First-principles data

Task: estimate the DFT (PBEsol) result for Ba1 I3 Rb1 [Pnma, No. 62] (on the lattice of RbPbI3) (remark: doubtful).
Answer: mh* (harmonic average over directions) 1.132 m_0

Task: estimate the PET-OMat-S (machine-learned potential) result for Se1 Sn3 Te2 [I4/mmm, No. 139] (+5.4% shear strain between [001] and [100]).
Answer: strain energy Es 2.686 meV per atom and shear stress component 0.520 GPa

Q: What does PBE+D3(BJ) give for Nb4 Se9 Te1 Zr1 [P3m1, No. 156]?
A: The N(E) within ~0.4 eV of EF is 0.510 states/eV per atom.

Task: estimate the r2SCAN meta-GGA result for Al1 Ga1 In1 P3 [P6₃mc, No. 186].
Answer: single-crystal elastic constant C13 38.26 GPa, single-crystal elastic constant C33 175.6 GPa, single-crystal elastic constant C44 36.39 GPa, ν_VRH 0.264, empirically predicted hardness HV 6.773 GPa and longitudinal wave velocity of the polycrystalline aggregate 6.065 km s⁻¹

Q: What does GW (G0W0@PBE) give for Al1 As3 Ga2 [Imm2, No. 44]?
A: The calculated lowest direct bandgap is 1.803 eV.

Task: estimate the r2SCAN0 result for ordered Sc₀.₅In₀.₂₅Ga₀.₂₅N [Cmmm, No. 65].
Answer: calculated lowest direct bandgap 2.576 eV

Experiment gives unstrained Li2 O7 P2 Pd1 (Imma) a volume of 11.42 Å³/atom (diffraction).
Task: estimate the PET-OMAD-S (machine-learned potential) result for Li2 O7 P2 Pd1 [Imma, No. 74] (+2.25% uniaxial strain along [100]).
Answer: atomic volume 12.7 Å3/atom

Task: estimate the DFT-LDA result for CrMnTe2 [Pnnm] (-0.75% biaxial strain in the (001) plane).
Answer: atomic volume 18.8 Å3/atom

Q: What does DFT (PBE) give for LiScO2 [P-6m2]?
A: The Hill-averaged shear modulus GH is 57.95 GPa, the VRH Young's modulus is 151.3 GPa, the ν_VRH is 0.305, the longitudinal wave velocity of the polycrystalline aggregate is 8.309 km s⁻¹ and the transverse elastic wave velocity in the polycrystal is 4.398 km s⁻¹.

Task: estimate the DFT (PBEsol) result for ScCoTeSe [P3m1].
Answer: formation energy from the elements -0.72 eV/atom

Task: estimate the MACE-MPA-0+D3(BJ) (machine-learned potential) result for Cs2 F4 Hg1 [I4/mmm, No. 139] (-3% biaxial strain in the (001) plane).
Answer: strain energy Es 7.579 meV per atom and average of the two in-plane principal stresses (tension taken as positive) -1.865 GPa

Task: estimate the SCAN result for AuIn4 [Ccce] (+2% biaxial strain in the (010) plane, other dimensions held).
Answer: N(E) within ~0.2 eV of EF 0.382 states/eV per atom

Task: estimate the DFT-LDA result for Hf1 Mo1 S4 [P6̄m2, No. 187] (-1.5% biaxial strain in the (0001) plane) (remark: doubtful).
Answer: N(E) within ~0.2 eV of EF 0.136 states/eV per atom

Q: What does DFT-LDA give for InSn3 [Fm-3m] (+0.8% uniaxial strain along [111])?
A: The N(E) within ~0.2 eV of EF is 0.565 states/eV per atom.

Task: estimate the DFT (PBE) result for C3 Pb1 Si2 [Imm2, No. 44] (+2.4% uniaxial strain along [010]).
Answer: conduction-band effective mass 0.29 m_0

Task: estimate the DFT (PBEsol) result for ordered SrHf₀.₅Ti₀.₅O₃ [Amm2, No. 38] (started as Amm2).
Answer: atomic volume 13.0 Å3/atom

Q: What does r2SCAN meta-GGA give for La2FeSnO6 [Fm-3m] (at 10 GPa)?
A: The magnetic moment per atom is 0.41 μB per atom.

Task: estimate the DFT (PBE) result for C1 Ge5 Pb2 Si4 [P3m1, No. 156].
Answer: N(E) within ~0.4 eV of EF 0.371 states/eV per atom

Q: What does DFT (PBE) give for ordered KSnAs₀.₅Sb₀.₅ [P3m1, No. 156] (-2% uniaxial strain along [1-100]) (remark: doubtful: the gap is so narrow that the bands may be inverted)?
A: The conduction-band effective mass is 0.30 m_0.

Task: estimate the PBE+U result for Fe1 Ge4 Mg7 O16 [P1̄, No. 2].
Answer: magnetic moment per atom 0.14 μB per atom

Q: What does DFT (PBEsol) give for ordered W₀.₅Mo₀.₅O₃ [P4cc, No. 103] (-2% biaxial strain in the (110) plane)?
A: The (110) out-of-plane strain is -0.761 %.

In experiments on LiInSn (F-43m), the volume is 24.80 Å³/atom (diffraction).
Q: What does r2SCAN meta-GGA give for half-Heusler LiInSn?
A: The atomic volume is 25.3 Å3/atom.

Task: estimate the SevenNet-l3i5 (machine-learned potential) result for ScTaO₄ (scandium tantalate) [Cmc2₁, No. 36] (+0.8% biaxial strain in the (100) plane).
Answer: strain energy Es 1.078 meV per atom and average of the two in-plane principal stresses (tension taken as positive) 1.628 GPa

Q: What does SevenNet-0 (machine-learned potential) give for Na6BiSbO8 [P2] (-3% biaxial strain in the (100) plane)?
A: The strain energy Es is 9.871 meV per atom and the average of the two in-plane principal stresses (tension taken as positive) is -4.201 GPa.